Computed values

Crystal; Symmetry; System; Theory; Remark; Result; experiment
HgNa2F5; P4/mmm; -; PBEsol; -; calculated electronic band gap 0.00 eV; -
CaMg2Ga2N4; Cm; -; PBEsol+D3; -; average volume per atom 12.4 Å³/atom; -
ZnPtZr; P-62m; at the lattice parameters of ZrPtAl; PBEsol; without LO-TO splitting; highest phonon wavenumber at q = 0 (without LO–TO splitting) 204 cm^-1; -
chalcopyrite cadmium silicon diarsenide; -; strained +4.5% in shear between [110] and [001]; MACE-MPA-0 (machine-learned potential); -; "strain energy 5.127 meV per atom; shear stress component 1.464 GPa"; -
NbWC2; P31m; -; PBEsol; -; "phonon-limited in-plane resistivity ρab at 300 K 41.67 μΩ·cm; phonon-limited resistivity along the c axis at 300 K 73.79 μΩ·cm; electron-phonon interaction constant lambda 0.585; electron MFP at 300 K 3.895 nm"; -
MoP2 (molybdenum diphosphide); Cmc21; (100) biaxial strain, ε = -1%; r2SCAN; without LO-TO splitting; highest phonon wavenumber at q = 0 (without LO–TO splitting) 550 cm^-1; -
full-Heusler AlFeCo2; -; (001) biaxial strain, ε = -3%; r2SCAN; -; net magnetization 1.25 μB/atom; unstrained AlFeCo2 (L2_1 Heusler, partly disordered, Fm-3m): saturation moment per atom 1.323 μB (SQUID magnetometry)
Al3Ga2InN6; P3m1; -; HSE06; -; calculated electronic band gap 2.59 eV; -
Ca2CdAsSb; Cmc21; on the lattice of Ca2MgAsSb; r2SCAN; -; wavenumber of the lowest-lying optical phonon at the Brillouin zone centre (negative if imaginary) 54.76 cm^-1; -
PdNa2H6; Fm-3m; under uniaxial strain of +3% in the [001] direction; optB88-vdW; -; calculated electronic band gap 2.83 eV; -
Sn2Ir; I4/mcm; -; PET-OMat-S (machine-learned potential); -; energy difference ΔE with respect to the Fm-3m phase 73.42 meV per atom; -
chalcopyrite cadmium tin diarsenide; -; (100) biaxial strain, ε = -0.5%; PBEsol; -; "strain energy 0.296 meV per atom; average in-plane normal stress (+ tensile, − compressive) -0.340 GPa"; -
SnGe; Imm2; +1.12% shear strain between [010] and [100]; r2SCAN; -; "strain energy 0.310 meV per atom; shear stress component 0.308 GPa"; -
NiTaGe; P-6m2; -; PBEsol; -; "elastic stiffness coefficient c13 166.8 GPa; elastic stiffness coefficient c33 259.2 GPa; elastic stiffness coefficient c44 105.7 GPa; νH 0.324; longitudinal acoustic velocity (polycrystalline average) 5.132 km s⁻¹; polycrystalline shear wave velocity 2.618 km s⁻¹"; -
GaCuRhTi; F-43m; (111) biaxial strain, ε = +1.2%; PET-OMat-S (machine-learned potential); -; "strain energy 3.383 meV per atom; average in-plane normal stress (+ tensile, − compressive) 3.125 GPa"; -
SiC (carborundum); P42/mnm; -; DD-r2SCANH; -; calculated minimum vertical band gap 4.258 eV; SiC (3C, F-43m): smallest direct gap 6.0 eV (298 K)